Formula & Symmetry & Case & Method & Remark & Result & experiment \\
\hline
GeMgO$_2$ & Pnma, orthorhombic & (001) surface plane, 10.1 Å slab & LDA & - & CBM depth below vacuum 3.92 eV & - \\
Nb$_2$O$_5$ & Pmmn, orthorhombic & (100) surface plane, 9.5 Å slab & RPBE & doubtful: it includes the strain energy of another functional's geometry & surface energy γ 0.46 J m-2 & - \\
HfMg$_2$O$_6$Si & R3, rhombohedral & Sb$_{Hf}$ defect, substituted fraction x = 1/4 & r²SCAN+D3(BJ) & - & total spin moment m$_s$ of the cell 1 μB; maximum atom-resolved spin moment 0.155 μB & - \\
FeSb$_2$ & Pnnm, orthorhombic & (010) surface plane, 6.4 Å slab & SevenNet-l3i5 (machine-learned potential) & - & surface energy γ 0.75 J m-2 & - \\
Cs$_2$F$_6$Sn & P$\bar{3}$m1, trigonal & (11$\bar{2}$0) surface plane, 6.3 Å slab & PBEsol & - & surface energy γ 0.25 J m-2 & - \\
Al$_2$GaN$_3$ & P3m1, trigonal & - & r²SCAN & - & calculated largest E$_g$ near the Fermi energy 3.602 eV; calculated HOMO-LUMO gap 3.602 eV & Al2GaN3 (alloy, P63mc): band gap 4.87 eV (film, optical transmittance and reflectance) \\
GaPSZn & R3m, rhombohedral & As$_{S}$ defect, substituted fraction x = 1/7 & PET-OMat-S (machine-learned potential) & - & ΔE$_{sub}$ 1.74 eV & - \\
As$_2$Ga$_3$Sb & Imm2, orthorhombic & - & HSE06@PBE & - & calculated VBM–CBM gap 0.81 eV & - \\
GaInSe$_2$ & P3m1, trigonal & P$_{Se}$ defect (site 3 of 4), 6.25% P doping & PBE+D3(BJ) & doubtful: the moment doesn't fit the electron count, so bands are partly filled on this k-mesh & total spin moment m$_s$ of the cell 0.556 μB; maximum atom-resolved spin moment 0.053 μB & - \\
GeO$_4$Si & Pc, monoclinic & (010) surface plane, 14.3 Å slab & WC & - & CBM depth below vacuum 4.99 eV & - \\
HfZrO4 & P21/c & (001) surface, 10.7 Å film & PBE & - & CBM depth below vacuum 2.86 eV & - \\
As$_4$In$_5$P & Cm, monoclinic & neutral V$_{In}$ defect (site 2 of 5), 30-atom supercell, referenced to the pure elements & MACE-MPA-0 (machine-learned potential) & - & formation enthalpy 2.36 eV & - \\
GeYSbTe4 & - & neutral Sb vacancy in a sheet, 28-atom cell & LDA & doubtful & E$_{vac}$ − E$_F$ 5.49 eV & - \\
Al2InGa3As6 & P31m & - & GFN1-xTB (tight binding) & - & V/N 23.3 Å³ per atom & - \\
paraguanajuatite (Bi$_2$Se$_3$) & - & sheet, 2 ML & PBEsol+D3 & - & CBM depth below vacuum 5.14 eV & - \\
Ga$_2$In$_4$SSe$_5$ & - & neutral V$_{Se}$ defect (site 4 of 5) in a sheet, 36-atom supercell, referenced to the pure elements & PBE & doubtful: it includes the strain energy of another functional's geometry & formation enthalpy 1.81 eV & - \\
O$_4$SiTh & I4$_1$/amd, tetragonal & (110) surface plane, 5.0 Å slab & LDA & - & valence band maximum below the vacuum level 7.11 eV & - \\
InNi$_2$Sc$_2$ & P4/mbm, tetragonal & - & PBEsol & - & a-axis length 7.087 Å; c-axis lattice parameter 3.286 Å; density 6.482 g/cm3; average nearest-neighbour interatomic distance 2.605 Å; shortest interatomic contact 2.471 Å & a = 7.168, c = 3.332 Å (X-ray powder diffraction) \\
CdCl$_2$ & R$\bar{3}$m, rhombohedral & sheet, 3 ML & r²SCAN+D4 & - & CBM depth below vacuum 3.98 eV & - \\
Sn2SiGe3N8 & Pm & - & PBEsol & doubtful & orientationally averaged effective hole mass (harmonic average) 4.591 mₑ & - \\
α-MoSi$_2$ & - & (001) surface plane, 7.8 Å slab & LDA & doubtful: it includes the strain energy of another functional's geometry & surface energy γ 2.67 J m-2 & - \\
InPt$_4$Sb & C2/m, monoclinic & (010) surface plane, 5.9 Å slab & PET-OMAD-S (machine-learned potential) & - & surface energy γ 1.52 J m-2 & - \\
HfO$_8$TiZr$_2$ & Cmmm, orthorhombic & (010) surface plane, 3.4 Å slab & r²SCAN & - & E$_{vac}$ − E$_F$ 5.70 eV & - \\
MoSSe & - & Cl$_{Se}$ defect in a sheet, 12.5% Cl doping & r²SCAN & - & valence band maximum below the vacuum level 4.60 eV & - \\